First-principles data

Compound  Symmetry  System  Functional  Remark  Result  observed
tetragonal ScInN2  #123  -  HSE06  doubtful: it includes the strain energy of another functional's geometry  energy relative to the Amm2 order 13.32 meV/atom  -
hexagonal Al2NBr  #187  -  LDA  -  formation energy -0.74 eV/atom  -
wurtzite HgS  -  -  LDA  doubtful: it includes the strain energy of another functional's geometry  energy relative to the Cmcm structure -199.6 meV/atom  -
rock salt HgTe  #225  -  r2SCAN+rVV10  -  density of states within about 0.2 eV of the Fermi level 0.567 states/eV per atom; mean Fermi velocity 8.007 10⁵ m/s; energy relative to the wurtzite structure 91.43 meV/atom  -
ReO3-type WO3  -  biaxially strained by +1.5% in the (001) plane, cell otherwise fixed  PET-OMat-S (machine-learned potential)  -  energy relative to the unstrained cell 11.99 meV/atom; mean in-plane stress, positive in tension 8.643 GPa  -
tetragonal Ta3NbIr4  #139  -  PBE+SOC  -  density of states within about 0.2 eV of the Fermi level 0.824 states/eV per atom  -
orthorhombic Hg2TeS  #46  -  TPSS  -  density of states within about 0.2 eV of the Fermi level 0.363 states/eV per atom  -
CsCl-type CsI  -  under 2 GPa pressure  GW (G₀W₀@PBE)  -  calculated band gap 5.76 eV  CsI (Pm-3m) at ambient pressure: band gap 6.2 eV
trigonal LuAl3N4  #156  -  PBE  -  mean electron effective mass 0.31 m_e  -
orthorhombic HgTiO2Cl2  #25  -  LDA  doubtful  hole mass (harmonic mean over directions) 0.794 m_e  -
trigonal In3Te2S  #164  biaxial ε∥ = +0.75%, (0001) plane  r2SCAN  -  volume 27.8 Å³/atom  -
GeZrTi2O8  P-4m2  on the lattice of HfZrTi2O8  PBEsol  -  mean distance to the nearest neighbour 1.948 Å; mean distance from the Ge site to its 4 nearest neighbours 1.932 Å  -
SnGeSSe  -  two-dimensional crystal, uniaxial strain of -1% parallel to the shortest primitive vector  PBE  -  calculated band gap 0.74 eV  -
tetragonal TeBr2  #136  under 1 GPa pressure  r2SCAN+D4  -  volume 38.8 Å³/atom  -
orthorhombic Ni6AuCu2Sn3  #71  -  PBEsol  -  formation energy -0.17 eV/atom  -
monoclinic GaAlO3  C2/m  -3% biaxial strain in the (001) plane, other dimensions held  HSE06@PBE  -  calculated smallest direct gap 6.025 eV  GaAlO3 (alloy, R-3c): band gap 6.45 eV (film, XPS energy-loss onset)
BaBiNiO4  Pnma  -  r2SCAN  -  net magnetic moment 0.00 μB/atom  -
rhombohedral AgNO3  #161  -  SevenNet-0 (machine-learned potential)  -  formation energy -0.33 eV/atom  AgNO3 (Pbca): formation enthalpy -124.4 kJ/mol (298 K)
tetragonal Hf2CrMoN4  #99  -  PET-OMat-S (machine-learned potential)  not the ground state; without LO-TO splitting  highest zone-center phonon frequency 588 cm-1  -
TaVO5  C2/m  +1% biaxial strain in the (001) plane  PBE  -  longest distance from Ta to its first shell of neighbours 2.162 Å; strain normal to the (001) plane -1.350 %  -
hexagonal Hg2Bi  #191  -  PET-OMAD-S (machine-learned potential)  doubtful: it relaxed to a cell whose proportions differ from the given one's by over 8%; without LO-TO splitting  highest zone-center phonon frequency 86 cm-1  -
TaNbO2Se2  -  two-dimensional crystal  PBEsol  -  calculated band gap 0.00 eV  -
orthorhombic ScCrMn  #38  -  PBE  -  volume 14.4 Å³/atom  -
monoclinic In2Te3  #9  -  LDA  -  formation energy -0.24 eV/atom  In2Te3 (β, F-43m): formation enthalpy -199 kJ/mol